Fe₃Co₄Pt [Cmmm] was studied in MACE-MPA-0 (machine-learned potential), where its volume equals 12.2 Å³ per atom. Within PBEsol, LiNiOS [R3m] is found to have a volume of 11.0 Å³ per atom. 2H-WSe₂ [P6₃/mmc] (uniaxial [11̄00] strain of +1.6%, laterally clamped) was studied in MACE-MPA-0+D3(BJ) (machine-learned potential) (remark: without LO-TO splitting), where its highest zone-center phonon equals 296 cm⁻¹. As measured, unstrained WSe2 (P63/mmc) has a highest zone-centre phonon of 310 cm⁻¹ (resonant Raman scattering). ZrN [P6̄m2] was studied in SCAN, where its density of states within about 0.2 eV of the Fermi level equals 0.723 states/eV per atom. Within r2SCAN, a sheet of SnSSe is found to have an electron affinity of 5.26 eV. Within PBE+D3(BJ), Cd2Mg6S5Se3 [P3m1] (+3% biaxial strain in the (0001) plane, other dimensions held) is found to have an electron effective mass of 0.20 electron masses. Within r2SCAN+rVV10, InSbSe₂Te [R3m] is found to have a hole mass (harmonic mean over directions) of 0.471 m_e. Cu₆TeSe₅ [P3m1] ((0001)-plane biaxial strain: -1%) was studied in PET-MAD-S 1.6 (machine-learned potential), where its energy relative to the unstrained cell equals 1.690 meV/atom and its mean in-plane stress, positive in tension equals -1.325 GPa. Within PBE, MoGe [P2₁3] is found to have a density of 8.971 g/cm³, a mean distance to the nearest neighbour of 2.506 Å, a lattice constant a of 4.998 Å and a mean distance from the Mo site to its 13 nearest neighbours of 2.859 Å. HfZr2TiO8 [Pm] (+1.5% biaxial strain in the (001) plane) was studied in PBE, where its hole mass (harmonic mean over directions) equals 2.795 m_e, its energy relative to the unstrained cell equals 2.624 meV/atom and its mean in-plane stress, positive in tension equals 1.349 GPa. Within HSE06@PBE, a sheet of MoSTe (in-plane strain: +2%, biaxial) (remark: doubtful) is found to have an electron affinity of 3.24 eV. Within Vashishta (force field), WZ InP (uniaxial strain ∥ [0001]: -1%) is found to have an energy relative to the unstrained cell of 0.804 meV/atom and a uniaxial stress, positive in tension of -0.898 GPa. TiSi₂O₆ [C222] was studied in PBE, where its hole mass (harmonic mean over directions) equals 2.060 m_e. Within MS2, CoNi3Si8 [C2/m] (+2% uniaxial strain along [010]) is found to have a volume of 12.9 Å³ per atom. ordered HfS₁.₅Se₀.₅ [P3m1] ((0001)-plane biaxial strain: +3%) was studied in PET-OMAD-S+D3(BJ) (machine-learned potential), where its energy relative to the unstrained cell equals 16.60 meV/atom and its mean in-plane stress, positive in tension equals 4.146 GPa. Within PBEsol+D3, Al₆N₅P [Cm] (lattice parameters set to Ga₆N₅P values) is found to have a calculated band gap of 0.30 eV.